Task: estimate the DFT (PBEsol) result for moissanite-6H (silicon carbide) (ε_[0001] = +3%, uniaxial).
Answer: volume 10.6 Å³/atom
When unstrained SiC (6-layer polytype, P63mc) is measured, the volume is 10.36 Å³/atom (diffraction).

Q: What does RPBE give for rutile iridium dioxide?
A: The volume is 11.0 Å³/atom.
Measurements on it find a volume of 10.68 Å³/atom (diffraction).

Q: What does r²SCAN+D4 give for CaZn2Sb2 in P-3m1, trigonal (-1% isotropic strain within the (0001) plane)?
A: The volume is 24.8 Å³/atom.
As measured, unstrained CaZn2Sb2 (P-3m1) has a volume of 25.50 Å³/atom (diffraction).

Task: estimate the DFT-LDA result for CsCl-type cesium iodide in Pm-3m, cubic.
Answer: volume 42.5 Å³/atom
Measurements on it find a volume of 47.62 Å³/atom (diffraction).

Task: estimate the PET-OMAD-S (machine-learned potential) result for B2 MgAu in Pm-3m, cubic.
Answer: volume 17.2 Å³/atom
In experiments on it, the volume is 17.31 Å³/atom (diffraction).

Q: What does LAK give for gallium antimonide (+0.75% isotropic strain within the (110) plane)?
A: The volume is 31.0 Å³/atom.

Task: estimate the LDA+SOC result for sphalerite-type cadmium selenide (at a pressure of 3 GPa).
Answer: volume 26.1 Å³/atom
As measured, CdSe (P63mc) at ambient pressure has a volume of 28.05 Å³/atom (diffraction).

Q: What does DFT (PBEsol) give for HfWTiC3 in P3m1, trigonal?
A: The volume is 10.7 Å³/atom.